First-principles data

formula; symmetry; system; functional; volume per atom [Å³/atom]; observed
orthorhombic Sm4PdCu3; Pmm2; -; r2SCAN; 22.9; -
orthorhombic Ti3CSb; Cmcm; -; r2SCAN; 15.3; -
tetragonal La5AgSe8; I-4; -; r2SCAN+rVV10; 26.3; -
rhombohedral BiSbTeSe2; R3m; -; rev-vdW-DF2; 29.9; -
triclinic SrCaYBiO6; P-1; -; r2SCAN+rVV10; 14.2; -
monoclinic In2Te2S3; Cm; no spin; r2SCAN; 29.1; -
chalcopyrite CdSnAs2; -; -; HSE06+D3; 27.1; -
rhombohedral Sr6CaHf(BO3)6; R-3; -; r2SCAN; 12.7; -
3R-AgFeO2; -; -; r2SCAN+U; 12.5; volume = 12.39 Å³/atom (diffraction)
Cd2Sn2Sb3P; C2; -; r2SCAN+rVV10; 31.8; -
hexagonal Na2MgPb; P63/mmc; -; optB86b-vdW; 28.5; volume = 28.75 Å³/atom (293 K, diffraction)
tetragonal La16VCu15Sb32; I-42m; -; r2SCAN+rVV10; 24.9; -